DFT results

crystal	symmetry	experimental value	method	result
tetragonal perovskite strontium tantalum oxynitride	-	band gap = 2.1 eV (tetragonal perovskite, powder, diffuse reflectance), band gap = 2.1 eV	hybrid DFT (HSE06)	calculated least direct gap 2.05 eV; calculated band gap with spin-orbit coupling 1.93 eV
CdIn3GeN5	P21	-	hybrid DFT (HSE06)	calculated least direct gap 1.11 eV; calculated band gap with spin-orbit coupling 1.11 eV
Tl₂Ge₂O₇	P2₁/c	-	hybrid DFT (HSE06)	calculated least direct gap 2.34 eV; calculated band gap with spin-orbit coupling 2.00 eV
Ca₂Hf₃O₈ (calcium hafnium oxide)	C2/m	-	hybrid DFT (HSE06)	calculated least direct gap 5.96 eV
NH₄Li₃CaLu₃BeF₁₇	R3	-	hybrid DFT (HSE06)	calculated least direct gap 9.04 eV
Mg₂NiO₄ (magnesium nickel oxide)	Cmmm	-	hybrid DFT (HSE06)	calculated least direct gap 3.27 eV
W₅O₁₂ (tungsten oxide)	Aem2	-	hybrid DFT (HSE06)	calculated least direct gap 0.26 eV
ordered Hf₀.₅Zr₀.₅O₂	P1̄	-	hybrid DFT (HSE06)	calculated least direct gap 5.44 eV
V2SiO4	Cmmm	-	hybrid DFT (HSE06)	calculated least direct gap 3.62 eV
tetragonal silicon(IV) sulfide	I4̄2d	-	hybrid DFT (HSE06)	calculated least direct gap 4.32 eV
Ba₂SrWO₆ (barium strontium tungsten oxide)	C2/m	-	hybrid DFT (HSE06)	calculated least direct gap 4.45 eV
Na₃Zn₂Al₃S₈ (sodium zinc aluminum sulfide)	P4̄	-	DFT (r2SCAN)	calculated least direct gap 3.19 eV